Computed values

We ran r²SCAN on trigonal LaPdIrO6 [P-31c, trigonal] and found that its K/G is 3.23, its longitudinal sound velocity is 5.34 km s⁻¹, its transverse speed of sound is 2.50 km s⁻¹, its average acoustic velocity is 2.81 km s⁻¹, its ΘD is 351 K and its minimum lattice thermal conductivity is 1.0 W/(m K).
We ran r²SCAN on Rb3KSb2O5 [Cm] and found that its formation energy relative to the convex hull is 13 meV per atom, its atomization energy per atom is 3.68 eV atom⁻¹, its crystallographic density Dx is 4.00 g/cm^3 and its SOC-corrected formation energy is -1.640 eV atom⁻¹.
When tetragonal RhAg3Zn4 [P4/mmm, tetragonal] is calculated with r²SCAN (remark: metallic, and in good metals electrons carry most of the heat), the K/G is 3.57, the longitudinal sound velocity is 4.15 km s⁻¹, the transverse speed of sound is 1.87 km s⁻¹, the average acoustic velocity is 2.11 km s⁻¹, the ΘD is 255 K and the minimum lattice thermal conductivity is 0.72 W/(m K).
We ran r2SCAN shifted to the HSE06 gap on monoclinic Na2GaRhO4 [P2/m, monoclinic] and found that its long-wavelength index of refraction is 2.02, its high-frequency relative permittivity is 4.09, its index of refraction at 589 nm is 2.07, its Δn(λ → ∞) is 0.185, its birefringence (λ = 589 nm) is 0.211 and its Abbe number is 26.
We ran r²SCAN on orthorhombic ScPdAg2 [Pmmn, orthorhombic] and found that its resistivity–mean free path product along the worst axis is 19.4 ×10⁻¹⁶ Ω m².
We ran r2SCAN shifted to the HSE06 gap on tetragonal K3Np2O5F2 [I4/mmm, tetragonal] and found that its theoretical absorption onset relative to the band gap is 0.07 eV, its photon energy at which the direct absorption coefficient reaches 10 μm⁻¹ is 2.74 eV, its α_dir(589 nm) is 0.00 per μm and its ideal solar cell efficiency for a 0.5 μm thick absorber with direct absorption only is 8.9 %.
When trigonal NaLaEuF6 [P3, trigonal] is calculated with r2SCAN+U, the mean Eu spin magnetic moment including the spin polarization it induces is 6.99 μB.
We ran r²SCAN on SrCa2PdPt8 [R-3m] and found that its per-atom electron population of the occupied Pd(4d) states is 9.3, its barycentre of the filled part of the Pd 4d band referenced to the Fermi energy is -3.11 eV, its per-atom electron population of the occupied Pt(5d) states is 9.1 and its barycentre of the filled part of the Pt 5d band referenced to the Fermi energy is -3.19 eV.
We ran r²SCAN on monoclinic Cu3Au2Al2 [C2/m, monoclinic] and found that its bulk modulus K is 145 GPa.
When hexagonal LiCaOCl [P6_3mc, hexagonal] is calculated with r2SCAN shifted to the HSE06 gap, the long-wavelength index of refraction is 1.70, the high-frequency relative permittivity is 2.90, the index of refraction at 589 nm is 1.73, the Δn(λ → ∞) is 0.052, the birefringence (λ = 589 nm) is 0.055 and the Abbe number is 44.
We ran r²SCAN on tetragonal BaCoSn3 [I4mm, tetragonal] and found that its DOS at the Fermi level is 0.43 per eV per atom.
When orthorhombic LiP5 [Pna2_1, orthorhombic] is calculated with r²SCAN, the band gap pressure coefficient is -72.7 meV/GPa, the theoretical band gap volume deformation potential is 2.69 eV, the theoretical slope of the minimum direct gap vs. ln(V/V0) is 2.68 eV and the bulk modulus B is 37.1 GPa.
When monoclinic In(NH3)(NH2)F2 [P2_1/c, monoclinic] is calculated with r2SCAN+rVV10, the per-atom electron population of the occupied In(5s) states is 0.6, the centre of gravity of the occupied In 5s states with respect to the top of the valence band is -4.82 eV, the per-atom electron population of the occupied In(5p) states is 0.7, the centre of gravity of the occupied In 5p states with respect to the top of the valence band is -2.80 eV, the per-atom electron population of the occupied N(2p) states is 4.3 and the centre of gravity of the occupied N 2p states with respect to the top of the valence band is -3.71 eV.
We ran r2SCAN+rVV10 on monoclinic Ba6SbTe2I3 [C2/m, monoclinic] and found that its DOS at the Fermi level is 0.38 per eV per atom.
When MnTe [Pnma] is calculated with r2SCAN+rVV10, the a-axis hole effective mass is 1.4 m0, the mh* along b is 1.6 m0 and the mh* (∥ c) is 1.7 m0. As measured, MnTe (hexagonal, P63/mmc) has a hole mass of 0.25 m_e (in the basal plane, 80 K, p-type, low resistivity, infrared reflectance) and a hole mass of 1 m_e (along c, 80 K, p-type, low resistivity, infrared reflectance).
We ran r²SCAN on monoclinic La2Cu7Ga3 [P2/m, monoclinic] and found that its mean La Bader volume is 21.2 Å^3, its mean Cu Bader volume is 14.6 Å^3 and its mean Ga Bader volume is 17.1 Å^3.
When monoclinic SrPd2Bi2 [C2/m, monoclinic] is calculated with r2SCAN+rVV10, the R(450 nm) is 40 %, the R(550 nm) is 51 %, the R(633 nm) is 51 % and the R(650 nm) is 51 %.
When trigonal Ce2H2I3Cl [P3m1, trigonal] is calculated with r2SCAN+rVV10, the EFG Vzz (Cl) is -0.57 ×10²¹ V/m², the chlorine electric field gradient (EFG) asymmetry parameter is 0.08, the Cl quadrupolar coupling constant CQ (absolute value) is 1.14 MHz and the highest-frequency Cl NQR line is 0.569 MHz.
When tetragonal Li2BaGeS4 [I-42m, tetragonal] is calculated with HSE, the theoretical smallest direct gap is 3.25 eV and the theoretical Eg (with SOC) is 3.25 eV. In experiments on it, the band gap is 3.66 eV (tetragonal) and the band gap is 3.66 eV (powder).
We ran r²SCAN on monoclinic Y6As3TeS2 [C2/m, monoclinic] and found that its Y–As nearest-neighbor distance is 2.78 Å, its Y–S nearest-neighbor distance is 2.85 Å and its Y–Te nearest-neighbor distance is 3.02 Å.
When orthorhombic ScSeAt [Pmmn, orthorhombic] is calculated with r2SCAN+rVV10, the m*_DOS,h is 0.48 m0, the valence-band effective DOS at 300 K is 8.2e+18 per cm³ and the energy separation between the two highest valence bands is 0.25 eV.
When tetragonal Ca2Pd3CuSi4 [P-4m2, tetragonal] is calculated with r²SCAN, the R(450 nm) is 53 %, the R(550 nm) is 66 %, the R(633 nm) is 70 % and the R(650 nm) is 70 %.
We ran r²SCAN on monoclinic FeSi2 [C2/m, monoclinic] and found that its colour parameter L* is 75, its a* is 0.00, its CIELAB yellow-blue coordinate b* is -1 and its colour coordinate C* (CIELAB) is 1.
We ran r2SCAN+rVV10 on monoclinic C10H8Au2Br6N2 [C2/c, monoclinic] and found that its per-atom electron population of the occupied C(2p) states is 2.7, its centre of gravity of the occupied C 2p states with respect to the top of the valence band is -5.13 eV, its per-atom electron population of the occupied Br(4p) states is 5.3 and its centre of gravity of the occupied Br 4p states with respect to the top of the valence band is -1.41 eV.